First-principles data

Crystal, Symmetry, Case, Method, Volume [Å³/atom], measured
Y4InGaN2, #187, -, PET-OMat-S (machine-learned potential), 20.6, -
ordered PbS0.75Te0.25, #15, -, DFT (PBEsol), 27.5, -
ordered In0.5Al0.5Te, #8, -, PET-OMAD-S (machine-learned potential), 29.5, -
NiPt5Zn4, P4/mmm, -, rVV10, 14.7, -
Sr2Ag2PSb, P-6m2, +3% biaxial strain in the (10-10) plane, PET-OMAD-S (machine-learned potential), 26.2, -
BiSeI, #11, -, r2SCAN+rVV10, 35.9, "BiSeI (Pnma): volume = 32.34 Å³/atom (293 K, diffraction)"
Sr3AsClBr2, #123, +1% equibiaxial strain in (001), hybrid DFT (HSE06), 34.8, -
CaAg6Ge2, P4/mmm, -2% biaxial strain in the (001) plane, PET-OMat-S (machine-learned potential), 19.4, -
NaFeAlH6, #149, -0.75% equibiaxial strain in (0001), PET-MAD-S 1.6 (machine-learned potential), 8.8, -
MgCo2BiO6, #146, -1% equibiaxial strain in (0001), DFT (PBEsol), 9.9, -
Mg4AgAl3, P4/mmm, -, HSEsol+SOC, 18.7, -
LuInCr2O8, #164, -, DFT (PBEsol), 16.7, -
HgZn5S5Se, #156, -, Stillinger-Weber (force field), 21.2, -
Rb2LiAuH6, #139, [100] axis strained uniaxially by -1%, PET-OMat-S (machine-learned potential), 16.6, -
Ni3Te4, #12, -, DFT (PBEsol), 19.6, -
TlNO2, #152, +1.2% equibiaxial strain in (0001), MACE-MPA-0 (machine-learned potential), 18.2, -
LuBiC3N6, #146, -, DFT (PBEsol), 16.3, -
GaAl5P6, #157, [11-20] axis strained uniaxially by +1%, DFT (PBEsol), 20.5, -
Mn3CoRuGe3, #182, -, MACE-MPA-0 (machine-learned potential), 13.7, -
BaSn2O3, #15, 2 GPa, DFT (r2SCAN), 20.0, -
Mn2Fe3Al4, #164, 8 GPa, DFT (PBEsol), 11.3, -
ordered Mg0.8Zn0.2S, #160, -, DFT (PBEsol), 21.8, -
YGe, #194, initially wurtzite, optB88-vdW, 31.6, -
Rb2AgTlF6, #12, [100] axis strained uniaxially by +2%, DFT (PBEsol), 18.0, -
MgZn6Se5Te2, #160, -, DFT (r2SCAN), 24.9, -
Mg2HgCdSe4, #157, -, DFT (PBEsol), 27.4, -
Nb2V2C3, #12, -, HSE12s+SOC, 11.1, -
Co2AgSb4, #166, -, DFT (PBEsol), 19.6, -
Pd5Cu3, #193, -, hybrid DFT (HSE06), 14.3, -
In4Al3P5As2, #160, [11-20] axis strained uniaxially by +3%, PET-MAD-S 1.6 (machine-learned potential), 24.4, -
Nb3VS10, #6, -, PET-MAD-S 1.6+D3(BJ) (machine-learned potential), 26.7, -
Lu2NiGa, #123, -, DFT (r2SCAN), 19.4, -